Calculated properties

Compound; Space group; System; Theory; Remark; Result; lab value
CaMn₂NAs; Cmcm; -; DFT (LDA); "not the ground state; doubtful: it includes the strain energy of another functional's geometry"; E_f -0.8 eV atom⁻¹; -
Hf₂TiS₃Se₃; R3; -; MS-B86bl; doubtful: it includes the strain energy of another functional's geometry; E_f -1.3 eV atom⁻¹; -
ordered Mg₀.₂Zn₀.₈S; I-4; -; DFT-PBEsol; -; K0 74 GPa; -
MgPtO₃; R3c; -; optB86b-vdW; -; harmonic average of the effective mass of holes over crystal directions 1.722 m₀; -
Mo₃S₂SeTe₃; Cm; at 6 GPa; rVV10; -; volume 21 Å³ per atom; -
RuB; I4₁md; -; DFT-PBEsol; -; "(ρλ)_ab 9.447 10⁻¹⁶ Ω m²; product of resistivity and electron mean free path along the c direction 9.884 10⁻¹⁶ Ω m²"; -
MnFe₂Ni; I4/mmm; +1% biaxial strain parallel to (001); r²SCAN-L; -; total magnetic moment per atom 1.3 μB per atom; -
TaNiB; Cmcm; -; r²SCAN+rVV10; -; volume 11 Å³ per atom; -
TiPt₂Ga; P6₃/mmc; -; BLYP; -; volume 17 Å³ per atom; -
CH₂ClF; P2₁; -; DD-PBE0; -; calculated bandgap energy 10.9 eV; -
ordered CaSe₀.₂₅Te₀.₇₅; R3m; -; PET-OMat-S (machine-learned potential); without LO-TO splitting; maximum zone-center phonon frequency (no LO-TO splitting) 226 cm⁻¹; -
CaAuP; Amm2; -; AM05; -; density of electronic states g(E) within roughly 0.4 eV on either side of the Fermi level 0.250 states/eV per atom; -
Sc₆AlGaN₂; Fm-3m; -; PET-OMat-S (machine-learned potential); without LO-TO splitting; maximum zone-center phonon frequency (no LO-TO splitting) 507 cm⁻¹; -
LaPtSbO₆; P312; -1.6% biaxial strain parallel to (0001); DFT-r2SCAN; -; volume 14 Å³ per atom; -
Sr2RuZnO6; I4/m; -; PBEsol+SOC; -; total magnetic moment per atom 0.2 μB per atom; -
Y₂ZrScP₂; Immm; -; DFT-PBEsol; -; lowest Γ-point phonon frequency excluding acoustic modes (imaginary reported as negative) 122.2 cm⁻¹; -
CoGeSi; F-43m; -; DFT-r2SCAN; -; volume 13 Å³ per atom; -
KLaSn₂O₆; Imm2; -; MACE-MPA-0 (machine-learned potential); without LO-TO splitting; maximum zone-center phonon frequency (no LO-TO splitting) 696 cm⁻¹; -
ZrZnIn2; P4/mmm; -; DFT-HSE06; without LO-TO splitting; maximum zone-center phonon frequency (no LO-TO splitting) 207 cm⁻¹; -
LuPd₂Ag; P4/mmm; -; DFT-HSE06; -; "density of electronic states g(E) within roughly 0.2 eV on either side of the Fermi level 0.295 states/eV per atom; average electron speed at the Fermi level 3.408 10⁵ m/s; Voigt–Reuss–Hill shear modulus 48.40 GPa; Hill-averaged Young's modulus 128.0 GPa; elastic stiffness constant C11 173.6 GPa; elastic stiffness constant C12 86.71 GPa"; -
AgZrPd2; P4/mmm; -; DFT-r2SCAN; doubtful: it includes the strain energy of another functional's geometry; E_f -0.5 eV atom⁻¹; -
ZrTiV2Si2; P4mm; -; DFT-HSE06; -; E_f -0.8 eV atom⁻¹; -
TeO₃; R-3c; -; DFT-HSE06; -; calculated bandgap energy 2.9 eV; band gap = 3.25 eV (VF3-type rhombohedral (phase I, beta-TeO3), powder)
cinnabar-type HgSe; -; -1.5% biaxial strain parallel to (11-20); r²SCAN+D3(BJ); -; lowest Γ-point phonon frequency excluding acoustic modes (imaginary reported as negative) 31.21 cm⁻¹; -